[r²SCAN] NiFe (space group R-3m, #166), (11-20)-oriented surface, 6.3 Å slab: density of states within about 0.2 eV of the Fermi level = 0.778 states/eV per atom, spin polarisation near the Fermi level = -66.02 %, largest spin moment on one atom = 3.191 μB
[r²SCAN] Hf5ZrN6 (space group C2/m, #12), (100)-oriented surface, 20.3 Å slab: mean distance to the nearest neighbour = 2.214 Å, distance between the film's outermost nuclei = 18.31 Å, shortest distance between two atoms = 2.100 Å
[SCAN] TiSn3S8 (space group R-3m, #166), Ti_i^{×} center, 24 atoms per supercell: theoretical widest gap near the Fermi level = 0.681 eV, theoretical gap between filled and empty levels = 0.000 eV
[HSE06@PBE] β-GaS (space group P63/mmc), sheet, 3 layers: theoretical band gap = 2.58 eV; vs measured: GaS (beta-GaS, hexagonal layered, P63/mmc): band gap 2.44 eV (few layers, 10.3 nm, spectroscopic imaging ellipsometry)
[PBEsol] beta-RuP4 (space group P-1), (001) surface, 18.6 Å film: ionization energy = 5.10 eV
[r²SCAN] Pt2AgCu3 (space group Amm2, #38), (010)-oriented surface, 5.5 Å slab: work function = 4.85 eV
[PBEsol] vanadium(IV) selenide (VSe2), Ti_V center in a sheet, biaxially strained in plane by +1.6%, doped at 1 in 12 (remark: not the ground state): lattice constant a = 3.313 Å, height between the outermost atoms = 3.159 Å, mean distance from the doped site to its 6 nearest neighbours = 2.503 Å, change in area per atom = 0.000 %
[PBEsol] zinc-blende ZnSe (space group F-43m, #216), (110)-oriented surface, 10.1 Å slab: electron affinity = 3.88 eV; vs measured: electron affinity 4.12 eV ((110) face, photoemission ionisation energy minus band gap)
[PBE+U+D3(BJ)] Cu2InAlO4 (space group P-3m1), (10-10) surface, 5.4 Å film: electron affinity = 4.45 eV
[r²SCAN] niobium metal (Nb) (space group Im-3m, #229), (111)-oriented surface, 7.6 Å slab: work function = 3.68 eV; vs measured: work function 4.37 eV (single crystal, (111) face, recommended from several methods)
[r²SCAN] Al2AsPO8 (space group I-4) (remark: doubtful: it includes the strain energy of another functional's geometry): formation energy = -2.56 eV/atom
[MACE-MPA-0 (machine-learned potential)] ScGaO3 (space group Cm, #8), Cu_i^{×} center, 30-site supercell, all Δμ = 0 relative to the elemental phases: formation energy = 3.11 eV
[PBEsol] W (space group Im-3m): density of states within about 0.4 eV of the Fermi level = 0.484 states/eV per atom, Drude plasma energy (mean over directions) = 7.743 eV, resistivity times mean free path, ρλ (mean over directions) = 8.020 10⁻¹⁶ Ω m²; vs measured: plasma energy 7 eV (infrared surface-wave interferometry); W (Im-3m): product of resistivity and mean free path 10.1 10⁻¹⁶ Ω m² (film, by Fuchs' model, Fuchs-Sondheimer fit of resistivity against thickness)
[PBEsol] Mg2Ti3O8 (space group P63mc, #186), Bi_Mg center (4-fold site), 1 out of 4 (remark: doubtful: the moment doesn't fit the electron count, so bands are partly filled on this k-mesh): net spin moment of the cell = 0.607 μB, largest spin moment on one atom = 0.161 μB
[PBE0] LaLuZr2O7 (space group Imma, #74): theoretical band gap = 5.35 eV
[r²SCAN] Sr2RuHfO6 (space group I4/m, #87), F_O center (4-fold site), with 16.7% fluorine (remark: doubtful: the average over energy may be far from the value at the Fermi level itself, and can even change the other way): density of states within about 0.4 eV of the Fermi level = 0.127 states/eV per atom, spin polarisation near the Fermi level = -86.28 %